* chalcopyrite-type CuPN<sub>2</sub>, +1.5% strain applied along the [110] axis: DFT (PBEsol) average volume per atom 9.5 A^3/atom
* Zr<sub>2</sub>Ti<sub>2</sub>PbSb (I4mm): hybrid DFT (HSE06) average volume per atom 20.8 A^3/atom
* ordered CaZn<sub>0.75</sub>Hg<sub>0.25</sub>As (P1): PET-MAD-S 1.6+D3(BJ) (machine-learned potential) average volume per atom 22.9 A^3/atom
* Cd<sub>3</sub>S<sub>2</sub>Te (P3m1): PBEsol+D3(BJ) average volume per atom 27.0 A^3/atom
* TiSe<sub>2</sub> (Pbcn): PET-MAD-S 1.6 (machine-learned potential) average volume per atom 22.2 A^3/atom; vs measured: TiSe2 (P-3m1): volume = 21.60 Å³/atom (diffraction)
* ordered Hf<sub>0.5</sub>Zr<sub>0.5</sub>PtGa<sub>2</sub> (Amm2): DFT (PBEsol) average volume per atom 16.4 A^3/atom
* TiIrCu (Cmcm): BEEF-vdW average volume per atom 14.4 A^3/atom
* ordered TiPdGe<sub>0.5</sub>Si<sub>0.5</sub> (R3m): PET-OMat-S (machine-learned potential) average volume per atom 17.3 A^3/atom
* Hg<sub>2</sub>SnPbAs<sub>4</sub> (I-42m): DFT (PBEsol) average volume per atom 28.9 A^3/atom
* SrTa<sub>2</sub>S<sub>6</sub> (P-31m): MACE-MPA-0 (machine-learned potential) average volume per atom 25.2 A^3/atom
* Nb8AsP7 (Cmm2), +0.8% biaxial strain in the (010) plane: HSE12s average volume per atom 15.9 A^3/atom
* FrPtO<sub>2</sub> (Cmcm): DFT (PBEsol) average volume per atom 25.4 A^3/atom